First-principles data

Task: estimate the DFT-r2SCAN result for CaLaAuSi3 [Amm2].
Answer: volume 22.0 Å³ per atom

Q: What does SevenNet-0 (machine-learned potential) give for Pt3Ge2 [Cmcm]?
A: The volume is 16.6 Å³ per atom.
As measured, Pt3Ge2 (Pnma) has a volume of 15.83 Å³/atom (diffraction).

Task: estimate the CHGNet 0.3.0 (machine-learned potential) result for NaLuTi2O6 [Amm2] (at 2.5 GPa).
Answer: volume 11.7 Å³ per atom

Q: What does PET-OMat-S+D3(BJ) (machine-learned potential) give for Zn3SSe2 [P3m1] (+1% uniaxial strain along [1-100])?
A: The volume is 21.7 Å³ per atom.

Task: estimate the DFT-PBE result for zinc-blende SiGe [F-43m].
Answer: volume 22.1 Å³ per atom

Task: estimate the DFT-PBEsol result for HfTi4C2N3 [R3m] ((0001) biaxial strain, ε = +1%).
Answer: volume 10.2 Å³ per atom

Task: estimate the PET-OMat-S (machine-learned potential) result for HfZrNbN3 [Imm2].
Answer: volume 11.6 Å³ per atom

Task: estimate the DFT-PBEsol result for Fe3CoPtNi [P4mm].
Answer: volume 11.8 Å³ per atom

Q: What does rSCAN give for ReMoWO9 [P3m1]?
A: The volume is 13.5 Å³ per atom.

Q: What does vdW-DF give for B2S3 (boron sulfide) [R-3c]?
A: The volume is 19.7 Å³ per atom.
In the lab, B2S3 (P21/c) shows a volume of 20.04 Å³/atom (diffraction).

Q: What does LAK give for Nb2C (diniobium carbide) [P-3m1] (under an applied pressure of 3 GPa)?
A: The volume is 14.3 Å³ per atom.

Q: What does MACE-MPA-0+D3(BJ) (machine-learned potential) give for Sc2InAl2N5 [I4/mmm]?
A: The volume is 10.6 Å³ per atom.

Task: estimate the MACE-MPA-0 (machine-learned potential) result for SrSnTi2O6 [P4mm] (remark: doubtful: it relaxed to a cell whose proportions differ from the given one's by over 8%).
Answer: volume 13.6 Å³ per atom

Task: estimate the PBEsol+D3(BJ) result for rutile GeO2 [P42/mnm] (-1% uniaxial strain along [100]).
Answer: volume 9.4 Å³ per atom
Experimentally, unstrained GeO2 (P42/mnm) has a volume of 9.26 Å³/atom (diffraction).

Q: What does rev-vdW-DF2 give for PbSi3C2Ge2 [P3m1]?
A: The volume is 16.6 Å³ per atom.

Q: What does DFT-PBEsol give for rhombohedral perovskite potassium niobate?
A: The volume is 12.8 Å³ per atom.
Measurements on KNbO3 (P4mm) find a volume of 12.98 Å³/atom (diffraction).